Na6AsPO8 [#195]
functional: PBEsol
cell volume per atom: 13.5 Å3/atom

AlGaP2 [#115], (110) biaxial strain, ε = -1.2%
functional: PET-OMAD-S (machine-learned potential)
cell volume per atom: 20.1 Å3/atom

GaIn3Se4 [#97]
functional: PBEsol
cell volume per atom: 25.4 Å3/atom

MoW3O12 [#107], (001) biaxial strain, ε = -1.2%
functional: SevenNet-l3i5 (machine-learned potential)
cell volume per atom: 14.3 Å3/atom

In2SbBi [#99], P = 6 GPa
functional: PBE+D3(BJ)
cell volume per atom: 25.5 Å3/atom

LiVF3 [R-3]
functional: PBEsol
cell volume per atom: 10.1 Å3/atom

HFeO2 [#2]
functional: revTPSS
cell volume per atom: 9.0 Å3/atom
expt.: HFeO2 (Cmc21): volume 9.31 Å³/atom (diffraction)

Ge3SiO8 [#71]
functional: PET-OMat-S+D3(BJ) (machine-learned potential)
cell volume per atom: 9.2 Å3/atom

MnKH3 [#221]
functional: LDA
cell volume per atom: 10.2 Å3/atom

Pb2Ti2Ca [#129], P = 4 GPa
functional: PET-OMAD-S (machine-learned potential)
cell volume per atom: 23.7 Å3/atom

InGaAl2N4 [Cm], +3% uniaxial strain along [001]
functional: PBE
cell volume per atom: 12.4 Å3/atom

ZrTiS4 [P-4m2]
functional: SevenNet-0 (machine-learned potential)
remark: doubtful
cell volume per atom: 19.2 Å3/atom